Calculated properties

Formula & Space group & Case & lab value & Theory & Remark & Result \\
\hline
tin triphosphide & R-3m, rhombohedral & - & density 4.1 g/cm³ (273 K), a = 7.378, c = 10.512 Å (SnP3 type, hexagonal axes) & r²SCAN & - & density 4.137 g/cm³; mean distance to the nearest neighbour 2.331 Å; lattice constant a 7.396 Å; lattice constant c 10.76 Å; mean distance from the Sn site to its 6 nearest neighbours 2.823 Å \\
rocksalt scandium mononitride & - & (001) plane strained biaxially by +2.4% & unstrained ScN (Fm-3m): volume 11.46 Å³/atom (diffraction) & revPBE & - & volume 12 Å³/atom \\
W2MoS6 & - & sheet, +2.4% uniaxial strain along a shortest lattice vector & - & PBEsol & doubtful & hole mass (harmonic mean over directions) 2.749 m_e \\
SiSeH2 & P4/mmm & - & - & rev-vdW-DF2 & without LO-TO splitting & top optical phonon 1359 cm-1 \\
Cd$_{2}$SeTe & P3m1, trigonal & (0001) plane strained biaxially by +3%, remaining dimensions unchanged & - & PET-MAD-S 1.6 (machine-learned potential) & - & energy relative to the unstrained cell 15.87 meV/atom; mean in-plane stress, positive in tension 2.490 GPa \\
BrClTl$_{2}$ & P4mm, tetragonal & - & - & PBE & - & volume 31 Å³/atom \\
W-Ru compound W$_{3}$Ru & P2/m, monoclinic & - & - & PBE & - & mean distance from the Ru site to its 8 nearest neighbours 2.736 Å \\
BaO$_{2}$PTa & P4/mmm, tetragonal & - & - & SevenNet-l3i5 (machine-learned potential) & - & bulk modulus 143 GPa \\
Cu$_{3}$CrMn$_{2}$O$_{6}$ (copper chromium manganese oxide) & C2/m, monoclinic & - & - & PBE+U & - & energy of formation -1.6 eV/atom \\
AlAsO$_{3}$ & R3m, rhombohedral & - & - & PBE & - & mean electron mass 0.74 m_e \\
niobium phosphide & P6$_{3}$/mmc, hexagonal & initial structure: wurtzite & NbP (α): density 6.4 g/cm³ (X-ray) & PBEsol & - & density 5.453 g/cm³; mean distance to the nearest neighbour 2.430 Å; lattice constant a 4.208 Å; lattice constant c 4.919 Å; shortest distance from Nb to another atom 2.430 Å \\
B$_{4}$N$_{3}$P & Cm, monoclinic & +3.6% [010]/[100] shear strain & - & PBEsol & - & mean electron mass 0.43 m_e \\